crystal & symmetry & case & observed & theory & remark & result \\
\hline
CuWO4 & P-1, triclinic & +3% (010) biaxial strain & unstrained CuWO4 (P-1): band gap 2.3 eV & hybrid DFT (HSE06) & - & theoretical band gap Eg 2.76 eV \\
GaB4P5 & Cm, monoclinic & +2.4% (001) biaxial strain, out-of-plane dimension fixed & - & LAK & - & theoretical lowest direct band-gap energy E_dir 1.224 eV \\
Li3Zn & Fm-3m, cubic & - & - & DFT (LDA) & - & C44 27.50 GPa; VRH Poisson's ratio 0.328 \\
NbSe2F & P212121 & - & - & DFT (r2SCAN) & doubtful: it includes the strain energy of another functional's geometry & energy relative to the Amm2 phase -62.80 meV atom⁻¹ \\
MgCdZn2S4 & P3m1, trigonal & +1% (0001) biaxial strain & - & DFT (PBEsol) & - & (0001) out-of-plane strain -0.752 % \\
CdPbSSe & R3m, rhombohedral & -2% (10-10) biaxial strain & - & DFT (PBEsol) & - & strain energy 6.213 meV atom⁻¹; average of the two in-plane principal stresses (tension taken as positive) -2.015 GPa \\
half-Heusler IrMnSb & - & - & - & rSCAN & - & D(E) averaged from about 0.2 eV below to about 0.2 eV above EF 0.488 states/eV per atom; Fermi velocity averaged over the Fermi surface 5.211 10⁵ m/s; spin polarization P close to the Fermi level 24.97 %; maximum local spin moment 3.585 μB \\
Hf3SiO8 & Cmmm, orthorhombic & - & - & CHGNet 0.3.0 (machine-learned potential) & - & average volume per atom 11.4 Å3/atom \\
TiMoN & I-4m2, tetragonal & -1.6% (001) biaxial strain & - & LAK & - & D(E) averaged from about 0.2 eV below to about 0.2 eV above EF 0.401 states/eV per atom \\
W2Mo3 & C2/m & +1.5% uniaxial strain along [100] & - & DFT (PBEsol) & - & average volume per atom 15.6 Å3/atom \\
AgInAsCl & I2_12_12_1, orthorhombic & -1.5% (001) biaxial strain, out-of-plane dimension fixed & - & DFT (LDA) & doubtful: the gap is so narrow that the bands may be crossed or inverted & theoretical lowest direct band-gap energy E_dir 0.383 eV \\
zinc blende CdTe & F-43m, cubic & - & band gap 1.45 eV (cubic) & GW (G0W0@PBEsol) & - & theoretical band gap Eg 1.13 eV \\
MgZnO2 & Cm & -2% biaxial strain in the (001) plane & - & DFT (PBEsol) & - & maximum first-shell O–neighbour separation r_max 1.979 Å; (001) out-of-plane strain 2.079 % \\
InGa5Sb6 & Cm, monoclinic & - & - & revPBE & - & theoretical band gap Eg 0.00 eV \\
AlPO4 & I-4, tetragonal & - & AlPO4 (phase not stated): optical gap 8.1 eV & HSE06@PBE & - & theoretical band gap Eg 7.56 eV \\
ordered VSi0.5Ge1.5 & Amm2, orthorhombic & - & - & PET-OMat-S (machine-learned potential) & - & softest optical mode frequency at q = 0 (negative if unstable) 134.0 cm-1 \\
LiZnVO4 & P4_122, tetragonal & - & - & PBE+U & - & unit-cell parameter a 5.968 Å; cell parameter along the c axis 8.260 Å \\
Ga7AlN6Sb2 & Pm, monoclinic & - & - & MACE-MPA-0 (machine-learned potential) & without LO-TO splitting & ω_max(Γ) 573 cm-1 \\
TiNb7N8 & Cmmm, orthorhombic & - & - & PET-OMAD-S (machine-learned potential) & without LO-TO splitting & ω_max(Γ) 639 cm-1 \\
GaBN2 & R3m, rhombohedral & pressure: 20 GPa & - & DFT (PBEsol) & - & theoretical lowest direct band-gap energy E_dir 3.602 eV \\
LaYPt4Ga4 & P4mm, tetragonal & - & - & DFT (r2SCAN) & doubtful & DOS at the Fermi level 0.576 states/eV per atom \\
NiAgIn4 & I422, tetragonal & - & - & DFT (r2SCAN) & - & enthalpy of formation -0.04 eV per atom \\
Ga6Al2NP7 & Pm, monoclinic & +1.6% (100) biaxial strain, out-of-plane dimension fixed & - & DFT (PBE) & - & mean nearest-neighbour distance 2.298 Å; distance from phosphorus to the closest atom in its first coordination shell 2.359 Å; maximum first-shell P–neighbour separation r_max 2.469 Å \\
Sn3PbSe2Te2 & I4/mmm, tetragonal & -3% (001) biaxial strain & - & optB88-vdW & - & average volume per atom 30.0 Å3/atom \\
Ag6ZnSn & Pmm2 & - & - & DFT (PBEsol) & - & D(E) averaged from about 0.2 eV below to about 0.2 eV above EF 0.326 states/eV per atom \\
1T'-TaTe2 & - & -1.5% (001) biaxial strain & unstrained TaTe2 (C2/m): volume 26.32 Å³/atom (diffraction) & r2SCAN+D3(BJ) & - & average volume per atom 25.9 Å3/atom \\
FeNiB2 & Pmn21 & - & - & DFT (PBE) & doubtful & D(E) averaged from about 0.2 eV below to about 0.2 eV above EF 0.380 states/eV per atom \\
Nb4AlN5 & C2/m, monoclinic & - & - & DFT (r2SCAN) & - & D(E) averaged from about 0.2 eV below to about 0.2 eV above EF 0.331 states/eV per atom \\
MgZn5O6 & P-4m2, tetragonal & - & - & HSE06@PBE & - & theoretical band gap Eg 2.64 eV \\
YNbO4 & P2_1, monoclinic & pressure: 1.5 GPa & - & DFT (PBEsol) & - & maximum first-shell O–neighbour separation r_max 2.378 Å; change in cell volume -1.089 % \\
Sr2HfZrO6 & C2/m, monoclinic & - & - & DFT (PBEsol) & - & energy relative to the Pmna phase -0.210 meV atom⁻¹ \\
ordered AlAs0.5Sb0.5 & P-4m2, tetragonal & -2% [100] uniaxial strain & - & DFT (PBEsol) & - & cell parameter along the c axis 5.975 Å; density 4.055 g/cm^3; mean nearest-neighbour distance 2.521 Å; distance from aluminum to the closest atom in its first coordination shell 2.484 Å; maximum first-shell Al–neighbour separation r_max 2.626 Å; mean transverse strain ε_trans 0.512 % \\